When the (001) surface of CaMg4Pd2 in P42/mnm (4.4 Å film) is calculated with SCAN+rVV10, the work function is 3.4 eV.
We ran r²SCAN on Mo6NiPt in P4/mmm, #123 and found that its lattice constant a is 3.914 Å and its lattice constant c is 7.746 Å.
We ran PBEsol on a neutral F vacancy in Ba2F2BrI in P4mm (24-atom cell) and found that its net spin moment of the cell is 1 μB and its largest spin moment on one atom is 0.041 μB.
When the (001) surface of LaCo4B4 in P42/n (7.5 Å film) is calculated with HISS (remark: doubtful: it includes the strain energy of another functional's geometry), the surface energy is 2.6 J/m².
When a neutral V_Sc center in AuO3Sc in Cmmm, #65 (30 atoms per supercell) is calculated with HSE06, the calculated gap between filled and empty levels is 0.673 eV, the net spin moment of the cell is 3 μB and the largest spin moment on one atom is 0.676 μB.
We ran PET-OMat-S (machine-learned potential) on Co4Pd5Ni4 in I4/m and found that its formation energy is 0.0 eV per atom.
When a neutral Fe_Co center in CoFeGa2Hf2Ir2 in P-4m2, #115 (32 atoms per supercell) is calculated with r²SCAN (remark: doubtful), the mean outward shift of the defect site's first shell of neighbours is -0.011 Å and the largest shift of a host atom is 0.015 Å.
When a Ti_Hf center in HfPd4Pt3 in C2/m, #12 (1 out of 4) is calculated with r²SCAN, the substitution energy is 0.8 eV.
We ran HSE06 on a neutral V_P center (site 5 of 5) in Al2In5N2P5 in Imm2, #44 (28-atom simulation cell, with respect to the elemental phases) (remark: doubtful: it includes the strain energy of another functional's geometry) and found that its formation energy is 2.3 eV.
When a neutral I_i center in BaFeIO6 in P312, #149 (27-atom simulation cell, with respect to the elemental phases) is calculated with HSE06 (remark: not the ground state; doubtful: it includes the strain energy of another functional's geometry), the formation energy is 3.8 eV.
We ran r²SCAN on a (10-10) thin film of GeNi2Zn2 (around 14 Å in thickness, indices relative to the ordered structure's axes, outermost Ni exchanged for Pt) and found that its work function is 4.7 eV.
When a neutral V_Sr center in Cu2Se2Sr in P-3m1, #164 (45-atom simulation cell, with respect to the elemental phases) is calculated with r²SCAN, the formation energy is 4.1 eV.
When Ir3Ti (10-10) in P6_3/mmc, #194 (9.5 Å thick) is calculated with HISS, the calculated band gap is 0.0 eV.
When the (11-20) surface of CaAuAs in P63mc (4.4 Å film) is calculated with TM, the electron affinity is 3.5 eV.
When CuOY3 (100) in Cmcm, #63 (3.6 Å thick) is calculated with BEEF-vdW, the work function is 3.0 eV.
We ran PBEsol on CsRbTe3 (110) in Cmc2_1, #36 (20.5 Å thick) and found that its calculated smallest direct gap is 0.682 eV.
When BClN2Zr in I-4m2, #119 is calculated with PBEsol, the bulk modulus is 142 GPa.
When a Ru_Co center in CoSn2 in I4/mcm, #140 (1 out of 8) is calculated with r²SCAN, the lattice constant a is 6.329 Å, the lattice constant c is 5.460 Å, the mean distance from the doped site to its 10 nearest neighbours is 2.761 Å and the change in volume per atom is 1.180 %.
When a Br_P center in wurtzite GaP (1 out of 18) is calculated with HSE06, the calculated widest gap near the Fermi level is 1.685 eV and the calculated gap between filled and empty levels is 0.000 eV. Experimentally, GaP (P63mc) has a band gap of 2.19 eV (nanostructure, film, 10 K, photoluminescence excitation).
When Fe2Hf3Si4 (010) in C2/m, #12 (3.9 Å thick) is calculated with HSE06 (remark: doubtful: it includes the strain energy of another functional's geometry), the surface energy is 1.6 J/m².
We ran LDA on S substituting for C (site 1 of 4) in Si2C in Cm (1 in 12) (remark: doubtful: it includes the strain energy of another functional's geometry) and found that its substitution energy is 0.9 eV.
When As2AuIn in C2/m, #12 is calculated with PBEsol, the formation energy is -0.1 eV per atom.
When a neutral O interstitial in Zr8C3N2 in C2/m (26-atom cell) is calculated with PBEsol, the density of states within about 0.4 eV of the Fermi level is 0.361 states/eV per atom.
When ordered Hg0.75Zn0.25Se in I-42m, #121 is calculated with HSE06, the volume is 28 Å³ per atom.
We ran PBEsol on a neutral V_Ge center (12-fold site) in Ge7Hf10 in P-31m, #162 (34 atoms per supercell) and found that its density of states within about 0.4 eV of the Fermi level is 0.641 states/eV per atom.
When a Si_Ga center in Be2CuGaS4 in I-42m, #121 (1 out of 4) is calculated with GAM, the substitution energy is 2.5 eV.
When AuPSr2 in R3m, #160 is calculated with MN15-L, the calculated band gap is 0.7 eV.
When CaHPZn (11-20) in R-3m, #166 (9.9 Å thick) is calculated with r²SCAN, the surface energy is 0.8 J/m².
When a neutral Cu-on-Ca antisite (16-fold site) in Ca3Pt7Cu2 in C2/m (36-atom cell, from the pure elements) is calculated with PET-MAD-S 1.6 (machine-learned potential), the formation energy is 3.3 eV.
When ordered TaNiGe0.5Si0.5 in Pmc2_1, #26 is calculated with HSE06 (remark: doubtful: it includes the strain energy of another functional's geometry), the formation energy is -0.6 eV per atom.
We ran r²SCAN on HfSeTe in Cm, #8 and found that its density of states within about 0.2 eV of the Fermi level is 0.100 states/eV per atom.
We ran r²SCAN on a Lu_Mn center in Mn3Sn in P6_3/mmc, #194 (1 out of 18) and found that its density of states within about 0.4 eV of the Fermi level is 0.732 states/eV per atom, its spin polarisation near the Fermi level is -51.30 %, its net spin moment of the cell is 64.26 μB and its largest spin moment on one atom is 3.950 μB.